Computed values

Calculations on C14 ScOs2 with r2SCAN+D4 yield a spin moment at the Os site of 0.00 μ_B.
Calculations on Ga2Sn2S5 (space group Pna2_1) with r2SCAN+rVV10 yield a lattice parameter a of 12.406 Å, a lattice parameter b of 6.248 Å and a lattice parameter c of 10.877 Å. In the lab, it shows a = 12.41, b = 6.22, c = 10.88 Å (diffraction, on the paper's own axes).
With HSEsol, we obtain for Si (remark: without LO-TO splitting) an ω_max(Γ) of 532 1/cm. In experiments on it, the highest zone-centre phonon is 520 cm⁻¹ (diamond cubic, single crystal, micro-Raman).
With HSE06+D3, we obtain for zircon-type ErVO4 a ΔHf of -3.15 eV per atom.
With SCAN, we obtain for HoB2 (space group P6/mmm) a V/N of 11.7 Å³ per atom. In experiments on it, the volume is 11.85 Å³/atom (diffraction).
Calculations on spinel MnCr2S4 (space group Fd-3m) with r2SCAN0 yield a lattice parameter a of 10.159 Å. As measured, it has a = 10.055 Å (cubic).
With revPBE, we obtain for cubic CsPbCl3 (space group Pm-3m) a ΔHf of -1.52 eV per atom.
With HSE06+D3, we obtain for cubic GeTe (space group Fm-3m) a computed bandgap of 0.22 eV. Experiment gives GeTe (amorphous) an optical gap of 0.7 eV (298 K, Tauc extrapolation, optical absorption).
With r2SCAN+D4, we obtain for MnAl2O4 spinel (space group Fd-3m) (remark: in its own antiferromagnetic order) a magnetic moment per atom of 0.00 Bohr magnetons per atom.
With OFR2, we obtain for half-Heusler TiCoSb a spin moment at the Ti site of 0.00 μ_B and a spin moment at the Co site of 0.00 μ_B.
With DFT-HSE06, we obtain for C15 YbAl2 a ΔHf of -0.37 eV per atom.
With PBE0, we obtain for cubic Laves phase NdIr2 a V/N of 18.5 Å³ per atom. As measured, NdIr2 (Fd-3m) has a volume of 18.33 Å³/atom (diffraction).
With revPBE+D3, we obtain for LaPdBi (space group F-43m) a V/N of 26.5 Å³ per atom.
Calculations on CoP2 (space group P2_1/c) with BEEF-vdW yield a V/N of 13.2 Å³ per atom.
With vdW-DF3-opt2, we obtain for Ti2Ga (space group P6_3/mmc) a ΔHf of -0.41 eV per atom. When it is measured, the formation enthalpy is -117 kJ/mol (powder, 298 K, direct synthesis calorimetry).
Calculations on cubic Tl2O3 with DFT-r2SCAN yield a V/N of 15.0 Å³ per atom. In the lab, it shows a volume of 14.62 Å³/atom (diffraction).
Calculations on orthorhombic PtGe with optB86b-vdW yield a ΔHf of -0.46 eV per atom. When it is measured, the formation enthalpy is -91 kJ/mol (by direct synthesis calorimetry).
With BLYP, we obtain for CdP4 (space group P21/c) a lattice parameter a of 5.475 Å, a lattice parameter b of 5.340 Å, a lattice parameter c of 7.911 Å and a beta of 100.45 °. When it is measured, a = 5.27, b = 5.19, c = 7.66 Å (X-ray diffraction, on the paper's own axes).
Calculations on 2MC-Sb5O7I with HSE06+D3 yield a V/N of 18.3 Å³ per atom. In experiments on it, the volume is 19.20 Å³/atom (diffraction).
With r2SCAN+rVV10, we obtain for Si2ON2 (space group Cmc21) a ΔHf of -1.87 eV per atom. As measured, it has a formation enthalpy of -887.5 kJ/mol (sinoite, 298.15 K).
With DFT-PBE, we obtain for CsGdZnTe3 (space group Cmcm) a V/N of 38.3 Å³ per atom. When it is measured, the volume is 35.98 Å³/atom (153 K, diffraction).
With DFT-HSE06, we obtain for AuCl3 (space group P21/c) a ΔHf of -0.30 eV per atom. Experimentally, it has a formation enthalpy of -117.6 kJ/mol (298.15 K).
With revPBE, we obtain for crednerite CuMnO2 a lattice parameter a of 5.842 Å, a lattice parameter b of 2.903 Å, a lattice parameter c of 5.947 Å and a beta of 103.60 °. When it is measured, a = 5.592, b = 2.883, c = 5.892 Å (on the paper's own axes).
Calculations on L21 Ni2VGa with r2SCAN+D4 yield a magnetic moment per atom of 0.00 Bohr magnetons per atom.
Calculations on diopside (CaMgSi2O6) (space group C2/c) with RPBE yield a static dielectric constant of 9.2. In experiments on it, the static permittivity is 10 (diopside).
Calculations on CaNb2O6 (space group Pbcn) with RPBE yield a static dielectric constant of 23.6. As measured, it has a static permittivity of 22.8 (298 K, component 11, at 5-500 kHz).
With DD-RSH-CAM, we obtain for Zn3As2 (space group P4_2/nmc) (on the r2SCAN structure) (remark: without spin–orbit coupling, which may invert its bands) a computed bandgap of 0.76 eV. In the lab, Zn3As2 (phase not stated) shows a band gap of 0.9 eV.
With DFT (LDA), we obtain for Rh2Si (space group Pnma) a ΔHf of -0.77 eV per atom.
With r2SCANh, Reuss's bound, as under hydrostatic pressure, we obtain for Ca2N (space group R-3m) a K0 of 34 GPa. Experimentally, it has a bulk modulus of 45 GPa (synchrotron powder XRD in a diamond-anvil cell at room temperature).
With vdW-DF2, we obtain for HgSb4S8 (space group C2/c) a lattice parameter a of 22.661 Å, a lattice parameter b of 4.329 Å, a lattice parameter c of 31.669 Å and a beta of 104.81 °.
Calculations on rock salt YS (space group Fm-3m) with RPBE yield a ΔHf of -1.91 eV per atom.
With optB88-vdW, we obtain for Cs2MgGe3Se8 (space group P2_12_12_1) a V/N of 31.2 Å³ per atom. Measurements on it find a volume of 30.95 Å³/atom (293 K, diffraction).